Simulation summary

With HSE06, we obtain for CaMg2S3O12 [P63/m] a computed VBM–CBM gap of 7.9 eV.

With PBEsol, we obtain for the monoclinic Pt2STe (0 1 0) surface [No. 11] (7.5 Å film) a computed VBM–CBM gap of 0.0 eV.

With HSE06@PBE, we obtain for monoclinic Cs2LiSbI4Br2 [No. 6] a computed VBM–CBM gap of 1.0 eV.

With LDA, we obtain for orthorhombic dicalcium germanide [No. 62] a computed VBM–CBM gap of 0.3 eV.

Calculations on Pd3Pt2NiSi2Ge [Pm] with revTPSS yield a computed VBM–CBM gap of 0.0 eV.

Calculations on Cu4Cd2Sn2Te7S [Cm] with HSE06 yield a computed VBM–CBM gap of 0.4 eV.

With PBEsol, we obtain for the alpha-cristobalite-like carbon dioxide (1 0 0) surface [No. 92] (6.1 Å film) a computed VBM–CBM gap of 4.9 eV.

Calculations on tetragonal LaYN2 [No. 123] with optB88-vdW yield a computed VBM–CBM gap of 0.0 eV.

Calculations on ilmenite-type LiNbO3 [R-3] with HSE06 yield a computed VBM–CBM gap of 5.4 eV. In the lab, LiNbO3 (R3c) shows an optical gap of 3.95 eV (taking the gap as indirect, at an unstated temperature, by optical absorption, on a near-stoichiometric single crystal).

Calculations on a film, in (110) orientation, of magnesium oxide (about 12 Å thick, with Zn for the outermost Mg) with HSE06@PBE yield a computed VBM–CBM gap of 2.9 eV.

With HSE06@PBE, we obtain for monoclinic W2MoS3Se3 [No. 8] a computed VBM–CBM gap of 1.3 eV.

Calculations on the (110) surface of BN [F-43m] (7.6 Å film) with rSCAN yield a computed VBM–CBM gap of 3.0 eV. In the lab, bulk BN (cubic, F-43m) shows a band gap of 6.0 eV.

Calculations on cubic Al3BP4 [No. 215] with HSE06 yield a computed VBM–CBM gap of 1.9 eV.

With HSE06, we obtain for matteuccite (NaH3SO5) a computed VBM–CBM gap of 7.5 eV.

Calculations on a 2D sheet of α-germanium monosulfide (4 layers) with optB88-vdW yield a computed VBM–CBM gap of 1.5 eV. In the lab, GeS (Pnma) shows a band gap of 1.6 eV (nanostructure, 60 layers, absorption edge).

Calculations on the (100) surface of HfNi2Si2 [I4/mmm] (5.6 Å film) with RPBE yield a computed VBM–CBM gap of 0.0 eV.

With PBEsol, we obtain for the (111) surface of Pd [Fm-3m] (15.9 Å film) a computed VBM–CBM gap of 0.0 eV. As measured, bulk Pd (Fm-3m) has a band gap of 0 eV (a metal, no gap).

Calculations on the tetragonal GeSc2Te4 (1 0 0) surface [No. 119] (5.9 Å film) with HSE03 yield a computed VBM–CBM gap of 1.3 eV.

Calculations on the monoclinic InGaAl2N4 (0 1 0) surface [No. 8] (4.8 Å film) with HSE06@PBE yield a computed VBM–CBM gap of 2.2 eV.

With r2SCAN+rVV10, we obtain for the hexagonal Pd2BiSb (11-20) surface [No. 187] (10.5 Å film) a computed VBM–CBM gap of 0.0 eV.

Calculations on the wurtzite zinc sulphide (10-10) surface (13.1 Å film) with HSE06@PBE yield a computed VBM–CBM gap of 3.5 eV. Experiment gives bulk ZnS (2H, P63mc) a band gap of 3.91 eV (2 K, gap at Gamma).

With PBE, we obtain for the tetragonal Ti2CN (1 1 0) surface [No. 123] (4.3 Å film) a computed VBM–CBM gap of 0.0 eV.

Calculations on the orthorhombic Pb2SnSeTe2 (1 0 0) surface [No. 44] (6.7 Å film) with r2SCAN (remark: doubtful: the gap is so narrow that the bands may be crossed or inverted) yield a computed VBM–CBM gap of 0.1 eV.

Calculations on the delta′-niobium nitride (10-10) surface [No. 194] (10.3 Å film) with LDA yield a computed VBM–CBM gap of 0.0 eV. In experiments on bulk NbN (phase not stated), the band gap is 0 eV (a metal, no gap).